First-principles data

* Cu2Mo2O7 (P-1): DFT-PBEsol volume 12 A^3/atom
* W6Si3C2N (P2), +0.5% biaxial strain in the (001) plane: DFT-r2SCAN largest C–ligand distance in the first coordination shell 2.198 Å
* RuSe2 (P-3m1): DFT (LDA) electronic density of states near the Fermi level (within about 0.2 eV) 1.274 states/eV per atom, mean carrier speed at the Fermi energy 2.756 10⁵ m/s
* Ga2SeSTe (Cc), +3% shear strain between [010] and [001]: DFT-HSE06 theoretical E_g^dir 2.799 eV, m_h* (harmonic average over directions) 0.537 mₑ, 50th-percentile optical transition energy 5.983 eV
* BaMn2Ge2 (I4/mmm), spins alternating (001) planes: DFT-PBEsol electronic density of states near the Fermi level (within about 0.4 eV) 0.614 states/eV per atom, largest local magnetic moment (spin contribution) 2.207 Bohr magnetons, energy difference ΔE with respect to the ferromagnetically initialised state -13.06 meV per Mn atom [observed: BaMn2Ge2 (I4/mmm): ordered moment 3.6 μB (for Mn, roughly, at 2 K, by neutron diffraction)]
* PdCu (Pnma): AM05 (remark: doubtful) electronic density of states near the Fermi level (within about 0.4 eV) 0.753 states/eV per atom
* BiTaO4 (I4_1/amd): AM05 heat of formation -2.0 eV per atom
* SiBi4Te7 (P-3m1), at 2 GPa: r2SCAN+rVV10 volume 32 A^3/atom
* MgZnO2 (I-42d), +1.5% biaxial strain in the (001) plane, other dimensions held: r2SCAN-L theoretical band gap 2.1 eV [observed: MgZnO2 (alloy, P63mc): band gap 4.5 eV (film)]
* LiLuNiGe (F-43m): DFT-r2SCAN volume 15 A^3/atom
* Pb3Mg2Se5 (R-3m): DFT-PBEsol theoretical E_g^dir 0.460 eV
* MnFe5Co6 (Cmmm): DFT-PBEsol (remark: doubtful; without LO-TO splitting) highest phonon wavenumber at q = 0 (without LO–TO splitting) 297 cm^-1
* HfPd6Al (Amm2): DFT-PBEsol electronic density of states near the Fermi level (within about 0.4 eV) 0.506 states/eV per atom, energy relative to the P4/mmm ordering 10.29 meV per atom
* C4H12P10S8 (P-1), at 2 GPa: r2SCAN+rVV10 electron band mass 1.24 mₑ
* C4H10Se (P1), +1% biaxial strain in the (010) plane: DFT (LDA) (remark: doubtful) electron band mass 1.51 mₑ
* hexagonal YSF: DFT-r2SCAN electron band mass 0.70 mₑ
* Y2WMoSi2C (Cm), +2% uniaxial strain along [001]: DFT-r2SCAN electronic density of states near the Fermi level (within about 0.2 eV) 0.242 states/eV per atom, energy difference ΔE with respect to the unstrained lattice 3.596 meV per atom, longitudinal stress in uniaxial tension (+) or compression (−) 3.297 GPa
* TaNbSn4 (I422): SevenNet-l3i5 (machine-learned potential) elastic tensor component C11 104.6 GPa, elastic tensor component C12 58.69 GPa, elastic tensor component C13 77.81 GPa, elastic tensor component C33 140.2 GPa, elastic tensor component C44 -7.63 GPa
* Nb2GaSn3 (Fdd2): HISS+SOC theoretical band gap 0.0 eV
* CaSeO4 (I41/a): AM05 electron band mass 0.55 mₑ
* PbBi2ZrO6 (R3): HSE06+BSE real part of the complex refractive index at 589 nm with excitonic effects 2.687
* Ba2ScTaO6 (P4/mmm), -1% uniaxial strain along [001]: PBE0 theoretical E_g^dir 3.231 eV [observed: unstrained Ba2ScTaO6 (Fm-3m): band gap 4.66 eV (powder, diffuse reflectance)]
* Ca2NiO4 (I4/mmm), no spin: DFT-r2SCAN volume 11 A^3/atom
* Hg2SiSe4 (I-42m): SG4 heat of formation -0.3 eV per atom